PBE+D3(BJ) gives an atomically thin sheet of ZrSe3 [P21/m] (1 monolayer) a VBM depth below vacuum of 5.2 eV.

optB86b-vdW gives an atomically thin sheet of 1T-TiSe2 [P-3m1] (4L) a calculated Eg of 0.0 eV. Experimentally, TiSe2 (normal phase, 2 trilayers, P-3m1) has a band gap of 0.05 eV (few layers, film, 2 layers, 300 K, ARPES lineshape fitting).

PBE predicts that NiPd [R-3m] has a V/N of 13 Å³/atom.

LDA predicts that the (001) surface of MnSe2 [Pa-3] (thickness t = 5.8 Å) (remark: not the ground state; doubtful) has a density of states within about 0.2 eV of the Fermi energy of 0.289 states/eV per atom and a spin polarization near the Fermi level of -78.52 %.

MACE-MPA-0 (machine-learned potential) gives neutral antisite Ga on the In sublattice (Ga_In) in ordered ScIn0.5Ga0.5O3 [R3] (relative to the pure elements, supercell of 40 atoms) a formation enthalpy of -0.6 eV.

PET-MAD-S 1.6 (machine-learned potential) gives a neutral missing Pt atom (v_Pt) (site 1 of 3) in ZrPt3Si4 [Pm] (relative to the pure elements, supercell of 32 atoms) a formation enthalpy of 1.6 eV.

PBE+D3(BJ) gives an atomically thin sheet of ZrSe2 [P63/mmc] (5L) a WF of 5.7 eV. In experiments on ZrSe2 (P-3m1), the work function is 5.22 eV (single crystal, (001) face, photoemission).

PBEsol predicts that the (110) surface of modified-fluorite RuO2 (thickness t = 3.4 Å) has a surface formation energy of 1.6 J/m2.